Computed values

We ran TPSS on Bi₂FeO₆Ru [C2/m] and found that its theoretical band gap is 0.00 eV.

When C₁₆H₈O₃ [P2₁2₁2₁] is calculated with rVV10, the theoretical band gap is 2.77 eV.

When B₂Ir₃Pu [P6/mmm] ((0001) in-plane biaxial strain of +2.4%) is calculated with hybrid DFT (HSE06), the theoretical band gap is 0.00 eV.

When fluorite-type PtSn2 [Fm-3m] (-0.75% biaxial strain in the (111) plane) is calculated with MS1, the theoretical band gap is 0.00 eV.

We ran DFT (r2SCAN) on GeSc₆Se₄Sn [C2/m] and found that its theoretical band gap is 0.00 eV.

We ran HSEsol on AgH₆IrLi₂ [P3̄m1] (ε_biax = +1% in the (0001) plane, all other strains zero) and found that its theoretical band gap is 3.01 eV.

When MgSeTe₂Zn₂ [Immm] is calculated with HSEsol, the theoretical band gap is 0.00 eV.

When BaAg2ZnSn [Imm2] is calculated with hybrid DFT (HSE06), the theoretical band gap is 0.00 eV.

We ran DFT (PBEsol) on Cr2MoAg12 [I4/m] and found that its theoretical band gap is 0.00 eV.

We ran HSEsol on Sn3SSe2Te3 [P3m1] and found that its theoretical band gap is 0.00 eV.

We ran M08-HX on Mg3Cd3S4Se2 [P3m1] (+3% biaxial strain in the (0001) plane, other dimensions held) and found that its theoretical band gap is 4.42 eV.

When BrH₄Sb [P4/nmm] is calculated with HSE06+D3, the theoretical band gap is 4.40 eV.

We ran HSEsol on OS₂Sc₂ [P4/nmm] ((001) in-plane biaxial strain of +1.2%) and found that its theoretical band gap is 0.57 eV.

When C₄H₁₀N₂S₄ [P2₁/c] is calculated with DD-RSH-CAM, the theoretical band gap is 2.54 eV.

When AsNiTa₂ [P2₁/m] ((100) in-plane biaxial strain of +2%) is calculated with DFT-LDA, the theoretical band gap is 0.00 eV.

We ran DFT (PBEsol) on Pt4NiCu3 [P4/mmm] and found that its theoretical band gap is 0.00 eV.

When AgAu₃In₄O₈ [R3̄m] is calculated with hybrid DFT (HSE06), the theoretical band gap is 1.26 eV.

We ran DFT (PBEsol) on Mn₂Sn [P6̄2m] (AFM, alternating (0001) planes) and found that its theoretical band gap is 0.00 eV.

We ran rVV10 on C₁₄H₁₂N₂O₄ [P1̄] ((001) in-plane biaxial strain of +1.6%) and found that its theoretical band gap is 2.74 eV.

We ran HSEsol on V2Sn3S10 [C2/m] (on the lattice of V2Sn3Se10) and found that its theoretical band gap is 0.47 eV.

We ran hybrid DFT (HSE06) on MgZnGaAl2 [I4mm] and found that its theoretical band gap is 0.00 eV.

When AgAlS2 [Amm2] is calculated with hybrid DFT (HSE06), the theoretical band gap is 0.80 eV. Measurements on AgAlS2 (I-42d) find a band gap of 3.13 eV (single crystal, room-temperature gap).

When Rb4AgH5 [R-3m] is calculated with DFT (r2SCAN), the theoretical band gap is 1.34 eV.

We ran hybrid DFT (HSE06) on LiSe₂V [R3m] ((0001) in-plane biaxial strain of +0.75%) and found that its theoretical band gap is 0.75 eV.